{"formula": "In2Pd", "sg": "I4/mcm, No. 140", "xc": "WC", "remark": "without LO-TO splitting", "highest zone-center phonon frequency [cm⁻¹]": 204}
{"formula": "Ag2CdGeSe3Te", "sg": "Cm", "case": "+1.6% biaxial strain in the (010) plane, other dimensions held", "xc": "vdW-DF2", "remark": "without LO-TO splitting", "highest zone-center phonon frequency [cm⁻¹]": 206}
{"formula": "CuIn2SbSe2", "sg": "I-4m2", "case": "on the lattice of CuIn2AsSe2", "xc": "DFT (PBEsol)", "remark": "without LO-TO splitting", "highest zone-center phonon frequency [cm⁻¹]": 220}
{"formula": "ZrWSe4", "sg": "P2/m", "case": "on the lattice of ZrTiSe4", "xc": "r²SCAN+rVV10", "remark": "without LO-TO splitting", "highest zone-center phonon frequency [cm⁻¹]": 257}
{"formula": "BePb4SSe4", "sg": "R3m", "xc": "DFT (PBEsol)", "remark": "without LO-TO splitting", "highest zone-center phonon frequency [cm⁻¹]": 391}
{"formula": "VGaCo2", "sg": "P4/mmm", "xc": "DFT (r2SCAN)", "remark": "without LO-TO splitting", "highest zone-center phonon frequency [cm⁻¹]": 285}
{"formula": "boron monoselenide (BSe)", "sg": "R-3m, No. 166", "xc": "PET-MAD-S 1.6+D3(BJ) (machine-learned potential)", "remark": "without LO-TO splitting", "highest zone-center phonon frequency [cm⁻¹]": 1011}
{"formula": "Br6Na2Ru", "sg": "R-3, No. 148", "xc": "rVV10", "remark": "without LO-TO splitting", "highest zone-center phonon frequency [cm⁻¹]": 222}
{"formula": "CH5NO2", "sg": "Pc, No. 7", "case": "at p = 1 GPa", "xc": "rVV10", "remark": "without LO-TO splitting", "highest zone-center phonon frequency [cm⁻¹]": 3152}
{"formula": "AsZr2", "sg": "I4/mmm, No. 139", "case": "+1% uniaxial strain parallel to [001]", "xc": "PET-OMAD-S (machine-learned potential)", "remark": "without LO-TO splitting", "highest zone-center phonon frequency [cm⁻¹]": 281}
{"formula": "Au2In2SSe4Zn", "sg": "Cm, No. 8", "xc": "DFT (r2SCAN)", "remark": "doubtful: this method may have relaxed the cell to another structure than the given one; without LO-TO splitting", "highest zone-center phonon frequency [cm⁻¹]": 314}
{"formula": "F6TlZn", "sg": "P-1, No. 2", "case": "in the HgTlF6 lattice", "xc": "rVV10", "remark": "without LO-TO splitting", "highest zone-center phonon frequency [cm⁻¹]": 445}
{"formula": "CaF6NaRb2", "sg": "Fm-3m, No. 225", "xc": "DFT (PBEsol)", "remark": "without LO-TO splitting", "highest zone-center phonon frequency [cm⁻¹]": 399}
{"formula": "silicon dioxide (SiO2)", "sg": "P6_322, No. 182", "case": "+1.6% uniaxial strain parallel to [0001]", "xc": "DFT (PBEsol)", "remark": "without LO-TO splitting", "highest zone-center phonon frequency [cm⁻¹]": 1206, "lab value": "unstrained SiO2 (rutile (stishovite), P42/mnm): highest zone-centre phonon 967 cm⁻¹ (Raman scattering)"}
{"formula": "CaLaSi2", "sg": "Cmcm", "xc": "hybrid DFT (HSE06)", "remark": "without LO-TO splitting", "highest zone-center phonon frequency [cm⁻¹]": 378}
{"formula": "Hf4N3O", "sg": "Cmmm", "xc": "hybrid DFT (HSE06)", "remark": "without LO-TO splitting", "highest zone-center phonon frequency [cm⁻¹]": 655}
{"formula": "4H-zinc sulphide", "case": "-1% uniaxial strain parallel to [11-20]", "xc": "DFT (r2SCAN)", "remark": "without LO-TO splitting", "highest zone-center phonon frequency [cm⁻¹]": 342, "lab value": "unstrained ZnS (F-43m): highest zone-centre phonon 277.5 cm⁻¹ (16 K, Raman scattering)"}
{"formula": "ordered Zn0.8Hg0.2O", "sg": "I4/m, No. 87", "xc": "DFT (r2SCAN)", "remark": "without LO-TO splitting", "highest zone-center phonon frequency [cm⁻¹]": 565}
{"formula": "AlB4N5", "sg": "I-4, No. 82", "case": "at p = 4 GPa", "xc": "DFT (r2SCAN)", "remark": "without LO-TO splitting", "highest zone-center phonon frequency [cm⁻¹]": 1061}
{"formula": "F6PbRh", "sg": "R-3, No. 148", "xc": "SevenNet-l3i5 (machine-learned potential)", "remark": "without LO-TO splitting", "highest zone-center phonon frequency [cm⁻¹]": 498}
{"formula": "Ir7Ti", "sg": "Fm-3m, No. 225", "case": "ε_biax = -1% in the (001) plane", "xc": "hybrid DFT (HSE06)", "remark": "without LO-TO splitting", "highest zone-center phonon frequency [cm⁻¹]": 226}
{"formula": "Ni2AuGa", "sg": "Cmmm", "xc": "PET-OMat-S (machine-learned potential)", "remark": "without LO-TO splitting", "highest zone-center phonon frequency [cm⁻¹]": 250}
{"formula": "H2PtRb", "sg": "Cmcm, No. 63", "xc": "hybrid DFT (HSE06)", "remark": "without LO-TO splitting", "highest zone-center phonon frequency [cm⁻¹]": 1628}
{"formula": "NbPt2V", "sg": "P4/mmm, No. 123", "xc": "hybrid DFT (HSE06)", "remark": "without LO-TO splitting", "highest zone-center phonon frequency [cm⁻¹]": 245}
{"formula": "Pb3Te5Zn2", "sg": "I-4m2, No. 119", "case": "in the Hg3Zn2Te5 lattice", "xc": "DFT (PBEsol)", "remark": "without LO-TO splitting", "highest zone-center phonon frequency [cm⁻¹]": 230}
{"formula": "Sn4GeTe5", "sg": "I4", "xc": "DFT (r2SCAN)", "remark": "without LO-TO splitting", "highest zone-center phonon frequency [cm⁻¹]": 146}
{"formula": "Mg4SnSe2Te3", "sg": "R3m", "case": "-1% biaxial strain in the (0001) plane", "xc": "DFT (PBEsol)", "remark": "without LO-TO splitting", "highest zone-center phonon frequency [cm⁻¹]": 293}
{"formula": "CuKMgS2", "sg": "P2/c, No. 13", "xc": "hybrid DFT (HSE06)", "remark": "without LO-TO splitting", "highest zone-center phonon frequency [cm⁻¹]": 407}
{"formula": "mercuric selenide (HgSe)", "sg": "R3m, No. 160", "xc": "Stillinger-Weber (force field)", "remark": "without LO-TO splitting", "highest zone-center phonon frequency [cm⁻¹]": 216, "lab value": "HgSe (F-43m): highest zone-centre phonon 132 cm⁻¹ (far-infrared reflectivity)"}
{"formula": "CsNa2NbO4", "sg": "I-42m, No. 121", "case": "in the Na2TlNbO4 lattice", "xc": "DFT (r2SCAN)", "remark": "without LO-TO splitting", "highest zone-center phonon frequency [cm⁻¹]": 825}
{"formula": "F6MnPb", "sg": "R-3, No. 148", "xc": "DFT (r2SCAN)", "remark": "without LO-TO splitting", "highest zone-center phonon frequency [cm⁻¹]": 603}
{"formula": "CdHgSTe", "sg": "Pmm2, No. 25", "xc": "WC", "remark": "without LO-TO splitting", "highest zone-center phonon frequency [cm⁻¹]": 268}